Formula & Symmetry & System & Functional & Remark & Result & expt. \\
\hline
PbSiS4 & No. 82 & on the lattice of GeSiS4 & DFT (PBEsol) & without LO-TO splitting & highest-frequency Γ mode without LO–TO splitting 550 cm^-1 & - \\
Al4As2NSb & No. 6 & - & LAK & doubtful: it includes the strain energy of another functional's geometry & ΔEf -0.42 eV atom⁻¹ & - \\
Lu3NiGa5 & P-62m & +1% uniaxial strain along [0001] & DFT (PBEsol) & - & average DOS within approximately ±0.2 eV of the Fermi level 0.270 states/eV per atom & - \\
NiPtGeSi & No. 31 & +3% uniaxial strain along [010] & SevenNet-0 (machine-learned potential) & - & atomic volume 14.5 Å3/atom & - \\
rock salt NaH & - & - & DFT (PBEsol) & - & atomic volume 13.8 Å3/atom & volume = 14.53 Å³/atom (diffraction) \\
MoHf2CN2 & No. 156 & -0.5% biaxial strain in the (0001) plane & PBE+rVV10L & - & average DOS within approximately ±0.2 eV of the Fermi level 0.346 states/eV per atom; energy relative to the unstrained structure 0.819 meV atom⁻¹; mean in-plane stress σ∥ (positive = tensile) -2.248 GPa & - \\
Mo7ZrSi8 & No. 47 & - & DFT (PBEsol) & - & ΔEf -0.17 eV atom⁻¹ & - \\
FeHfSi & No. 62 & - & DFT (PBE) & - & a 6.351 Å; length of lattice vector b 3.981 Å; unit cell dimension c 6.901 Å & a = 6.325 Å (Guinier powder X-ray diffraction, on the paper's own axes) \\
Al2GaYN4 & No. 156 & on the lattice of InGaAl2N4 & GW (G0W0 from PBE) & - & calculated band gap 2.98 eV & - \\
HfO2 & No. 12 & - & DFT (PBEsol) & doubtful: it includes the strain energy of another functional's geometry & ΔEf -3.57 eV atom⁻¹ & HfO2 (monoclinic, P21/c): formation enthalpy = -1144.7 kJ/mol (298 K) \\
NiCoRuSi6 & No. 156 & -0.75% biaxial strain in the (0001) plane & DFT (PBE) & - & out-of-plane strain ε⊥ for the (0001) orientation 0.863 % & - \\
ZrTe2 & P-3m1 & - & DFT (LDA) & - & average DOS within approximately ±0.2 eV of the Fermi level 0.314 states/eV per atom; average electron speed at the Fermi level 5.272 10⁵ m/s; Voigt–Reuss–Hill shear modulus 24.12 GPa; aggregate Young's modulus Y (VRH) 58.73 GPa; single-crystal elastic constant C11 82.31 GPa; single-crystal elastic constant C12 18.34 GPa & - \\
InBAsP & No. 31 & -2.4% biaxial strain in the (001) plane & HSE06@PBE & - & calculated band gap 0.93 eV & - \\
AlInO3 & No. 194 & - & DFT (PBEsol) & - & ΔEf -2.38 eV atom⁻¹ & - \\
InNaS2 & No. 166 & -1.2% biaxial strain in the (0001) plane & DFT (PBE) & - & energy relative to the unstrained structure 2.661 meV atom⁻¹; mean in-plane stress σ∥ (positive = tensile) -1.503 GPa & - \\
AlSc3B2N6 & No. 8 & - & DFT (PBE) & - & shortest bond length from Al to its first coordination sphere 1.825 Å; distance from Al to its farthest first-shell neighbor 1.895 Å & - \\